Benchmark for C9H7BrCuN3O2 (P-1)

Volume
- expt.: 11.33 Å³/atom (298 K, diffraction)
- calculated, r²SCAN+rVV10: 10.16 Å³/atom